First-principles data

At the MS1 level, CsCl-type PdMn (-3% (111) biaxial strain) (remark: not the ground state) shows a volume of 14.3 Å³ per atom. Experimentally, unstrained PdMn (Pm-3m) has a volume of 15.63 Å³/atom (diffraction). At the HSE12s level, RuTiSi (Pnma, No. 62) shows a volume of 14.2 Å³ per atom. As measured, RuTiSi (Ima2) has a volume of 14.16 Å³/atom (diffraction).